Calculated properties

DFT (PBE) run on hexagonal ZnTe (P63mc) (remark: without LO-TO splitting) finished: highest zone-center phonon = 171 cm-1 [measured: ZnTe (zinc blende, F-43m): highest zone-centre phonon 177 cm⁻¹ (single crystal, 300 K, off-resonance Raman)]
PET-OMAD-S (machine-learned potential) run on alpha-W2C (P-3m1) finished: shear modulus (Hill average) = 114.5 GPa, Young's modulus (Hill average) = 305.8 GPa, energy relative to the Pbcn structure = 59.62 meV/atom, Poisson's ratio (Hill average) = 0.336, longitudinal speed of sound in a polycrystal = 5.218 km/s, transverse speed of sound in a polycrystal = 2.594 km/s [measured: W2C (P-31m): Poisson's ratio 0.286 (polycrystal); W2C (β): Young's modulus 420 GPa]
PET-OMat-S (machine-learned potential) run on MoTiZr2Se8 (P2/m) (remark: doubtful: it includes the strain energy of another functional's geometry) finished: formation energy = -1.0 eV/atom
PBE+D3(BJ) run on ReMo3S8 (P-6m2), +3% biaxial strain in (0001), no Poisson relaxation finished: largest spin moment on one atom = 0.328 μB, energy relative to the unstrained cell = 18.45 meV/atom, mean in-plane stress, positive in tension = 5.601 GPa